{"compound": "(0001)-oriented rhombohedral vanadium trioxide surface", "system": "7.2 Å thick film", "method": "WC", "remark": "doubtful: it includes the strain energy of another functional's geometry", "surface formation energy [J/m2]": 1.8}
{"compound": "MoS2Se2W", "space_group": "#6", "system": "point defect Ta_Mo (site 2 of 2), 1 in every 4 substituted", "method": "DFT-LDA", "remark": "doubtful", "computed maximum gap around the Fermi energy [eV]": 0.592, "experiment": "MoS2Se2W (alloy, P63/mmc): optical gap 1.74 eV (nanostructure, UV-Vis absorbance)"}
{"compound": "Hf5Zr", "space_group": "P-6m2", "system": "(11-20) surface, 9.5 Å film", "method": "PET-MAD-S 1.6 (machine-learned potential)", "surface formation energy [J/m2]": 2.1}
{"compound": "N2NbTa", "space_group": "#44", "system": "point defect Ti_Ta, 1 in every 9 substituted", "method": "GGA-PBEsol", "remark": "doubtful: it includes the strain energy of another functional's geometry", "substitution energy E_sub [eV]": -0.7}
{"compound": "cinnabar-type mercuric selenide", "space_group": "#152", "method": "HSE06@PBE", "computed smallest direct gap [eV]": 1.662, "experiment": "HgSe (F-43m): band gap 0.0 eV (zero-gap material)"}
{"compound": "S3SeSnV", "space_group": "#8", "method": "PBE+D3(BJ)", "density of states N(E) averaged over approximately E_F ± 0.2 eV [states/eV per atom]": 0.489, "degree of spin polarisation around E_F [%]": 51.94, "largest atomic spin magnetic moment [Bohr magnetons]": 0.828}
{"compound": "hafnium zirconate (HfZrO4)", "space_group": "#4", "system": "(100) surface plane, 15.3 Å thick film", "method": "GGA-PBE", "surface formation energy [J/m2]": 1.5}
{"compound": "H6PbSnZr2", "space_group": "#38", "method": "TPSS", "remark": "doubtful: it includes the strain energy of another functional's geometry", "energy relative to the composition-weighted average of ZrSnH3 and ZrPbH3 in their Cmcm forms [meV atom⁻¹]": 4.523}
{"compound": "lanthanum lutetium oxide (LaLuO3)", "space_group": "#156", "system": "(11-20) surface plane, 7.5 Å thick film", "method": "GGA-PBE", "E_vac − E_VBM [eV]": 4.2}
{"compound": "(110)-oriented Heusler AlRu2Ti surface", "space_group": "#225", "system": "8.5 Å thick film", "method": "GGA-PBEsol", "vacuum work function [eV]": 4.7}
{"compound": "BST 50/50 (BaSrTi2O6)", "space_group": "#99", "method": "PW91", "computed maximum gap around the Fermi energy [eV]": 1.838, "computed gap between the highest occupied and lowest unoccupied levels [eV]": 1.838, "experiment": "Ba0.5Sr0.5TiO3 (alloy, Pm-3m): optical gap 3.05 eV (film, spin-coated at 5500 rpm on Si(100), annealed 850 C, reflectance Tauc plot)"}
{"compound": "carborundum (SiC)", "space_group": "#119", "system": "neutral point defect V_Si, 32-atom simulation cell, +1% equibiaxial strain parallel to (001)", "method": "RPBE", "total magnetization of the cell [Bohr magnetons]": 2, "largest atomic spin magnetic moment [Bohr magnetons]": 0.139}
{"compound": "cobalt(II) tantalate (CoTa2O6)", "space_group": "#136", "system": "(001) surface plane, 9.0 Å thick film", "method": "HSE", "largest atomic spin magnetic moment [Bohr magnetons]": 2.716}
{"compound": "MgAl2HfO6", "space_group": "Imm2", "method": "GGA-PBE", "unit-cell parameter a [angstrom]": 5.203, "unit cell dimension b [angstrom]": 7.574, "lattice parameter c [angstrom]": 4.995}
{"compound": "Co3Fe6Ni2Pd", "space_group": "#65", "method": "GGA-PBEsol", "density of states N(E) averaged over approximately E_F ± 0.4 eV [states/eV per atom]": 1.034, "degree of spin polarisation around E_F [%]": -35.45, "largest atomic spin magnetic moment [Bohr magnetons]": 2.618}
{"compound": "(100)-oriented GeSi3Ti2 surface", "space_group": "#5", "system": "8.4 Å thick film", "method": "DFT-LDA", "remark": "doubtful: it includes the strain energy of another functional's geometry", "surface formation energy [J/m2]": 2.0}